Computed values

We ran SevenNet-l3i5 (machine-learned potential) on GeSiCSn (11-20) in P3m1 (7.4 Å slab) and found that its surface energy σ is 0.8 J/m^2.
We ran SevenNet-0+D3(BJ) (machine-learned potential) on a 2D form of IrBr3 in C2/m (1L) and found that its energy of cleavage is 0.3 J/m^2.
We ran GGA-PBEsol on MgPdO2 in R-3m and found that its cell volume per atom is 10 Å^3/atom.
When vacancy-ordered double perovskite Cs2PtBr6 (110) (3.8 Å slab) is calculated with HSE06@PBE, the computed smallest direct gap is 2.970 eV. Experiment gives bulk Cs2PtBr6 (Fm-3m) an optical gap of 1.88 eV (powder).
We ran PBEsol+D3(BJ) on a neutral Zn vacancy (site 4 of 4) in MgZn4O5 in R3m (30-atom cell) and found that its M_tot per cell is 1.933 μB and its largest local magnetic moment (spin contribution) is 0.388 μB.
When the (11-20) surface of MgSiN2 in R3m (9.3 Å film) is calculated with PBE+D3(BJ), the VBM depth below vacuum is 4.8 eV.
We ran GGA-PBE on ZrTiO4 in P21 and found that its computed electronic band gap is 2.6 eV. Experiment gives ZrTiO4 (alloy, Pbcn) a band gap of 3.65 eV (diffuse reflectance at room temperature).
We ran PET-OMat-S (machine-learned potential) on the (001) surface of CrB-type YbSi in Cmcm (11.5 Å film) and found that its surface energy σ is 1.2 J/m^2.